* GeS4Sn, 2D form, at the lattice parameters of GeSnSe4: PET-OMAD-S (machine-learned potential) softest optical mode frequency at q = 0 (negative if unstable) 83.19 cm-1
* trigonal MgO2Zn [P3m1, No. 156], (11-20) biaxial strain, ε = +1%: DFT-LDA softest optical mode frequency at q = 0 (negative if unstable) 124.3 cm-1
* InN [F-43m], -0.8% biaxial strain in the (001) plane: PET-MAD-S 1.6 (machine-learned potential) softest optical mode frequency at q = 0 (negative if unstable) 458.8 cm-1
* Mg4CePtAg2 [R-3m]: PET-OMat-S (machine-learned potential) softest optical mode frequency at q = 0 (negative if unstable) 15.93 cm-1
* trigonal AlAs3GaIn [P3m1, No. 156]: GGA-PBE softest optical mode frequency at q = 0 (negative if unstable) 45.25 cm-1
* tetragonal GdGe2V2 [I4/mmm, No. 139]: PET-OMat-S (machine-learned potential) softest optical mode frequency at q = 0 (negative if unstable) 122.6 cm-1
* tetragonal SbTe4 [P4/mcc, No. 124], at the lattice parameters of NbTe4: DFT-LDA softest optical mode frequency at q = 0 (negative if unstable) -28.62 cm-1
* rhombohedral Bi2InO6Sc [R-3, No. 148]: GGA-PBEsol softest optical mode frequency at q = 0 (negative if unstable) 94.80 cm-1, mean electronic dielectric constant ε∞ 5.750, polarization-averaged long-wavelength refractive index 2.398, ne − no -0.291
* cubic CaH6LiTi [F-43m, No. 216]: PET-OMat-S (machine-learned potential) softest optical mode frequency at q = 0 (negative if unstable) -422.9 cm-1
* B3 zinc(II) oxide, (111) biaxial strain, ε = -2%: RPBE softest optical mode frequency at q = 0 (negative if unstable) 358.2 cm-1
* PbSb2O6 [P-31m], +2.4% biaxial strain in the (10-10) plane: GGA-PBEsol softest optical mode frequency at q = 0 (negative if unstable) 54.29 cm-1, mean electronic dielectric constant ε∞ 4.522, polarization-averaged long-wavelength refractive index 2.127; vs expt.: unstrained PbSb2O6 (P-31m): refractive index = 1.92 (at 589 nm, along c, immersion in Cargille liquids)
* CdI2-type hafnium(IV) selenide, (0001) biaxial strain, ε = +1.5%: rev-vdW-DF2 softest optical mode frequency at q = 0 (negative if unstable) 95.54 cm-1
* trigonal Al2Ni [P-3m1, No. 164], (0001) biaxial strain, ε = +1.5%: MEAM (force field) softest optical mode frequency at q = 0 (negative if unstable) 212.9 cm-1
* CaCuP [P63/mmc], +1.5% uniaxial strain along [0001]: GGA-PBEsol softest optical mode frequency at q = 0 (negative if unstable) 98.67 cm-1
* rhombohedral Ba2BiO6Ta [R-3, No. 148], (0001)-plane biaxial strain: +1.6%, cell clamped out of plane: SevenNet-0+D3(BJ) (machine-learned potential) softest optical mode frequency at q = 0 (negative if unstable) 47.69 cm-1
* rhenium ditelluride (ReTe2), 2D form: GGA-PBEsol softest optical mode frequency at q = 0 (negative if unstable) 125.2 cm-1
* trigonal BaCdH2Sn [P3m1, No. 156]: GGA-PBEsol (remark: doubtful: differences from other cells or methods may come from unequal k-meshes, smearings or other settings) softest optical mode frequency at q = 0 (negative if unstable) 85.73 cm-1
* rhombohedral MgMnO2 [R-3m, No. 166]: GGA-PBEsol (remark: not the ground state) softest optical mode frequency at q = 0 (negative if unstable) 153.1 cm-1
* wurtzite cadmium(II) selenide, (0001) biaxial strain, ε = +1.6%: bond-order (force field) softest optical mode frequency at q = 0 (negative if unstable) 60.30 cm-1
* tetragonal lithium indium ditelluride (LiInTe2) [P-4m2, No. 115]: PET-OMat-S (machine-learned potential) softest optical mode frequency at q = 0 (negative if unstable) 41.39 cm-1
* wurtzite lithium bromide [P6_3mc, No. 186]: GGA-PBEsol softest optical mode frequency at q = 0 (negative if unstable) 42.61 cm-1
* orthorhombic Al3As2P [Cmc2_1, No. 36]: GGA-PBEsol softest optical mode frequency at q = 0 (negative if unstable) 74.08 cm-1
* cubic IrNb3 [Pm-3n, No. 223]: r²SCAN softest optical mode frequency at q = 0 (negative if unstable) 112.9 cm-1
* LuScAuGa [F-43m]: PET-OMat-S (machine-learned potential) softest optical mode frequency at q = 0 (negative if unstable) 37.04 cm-1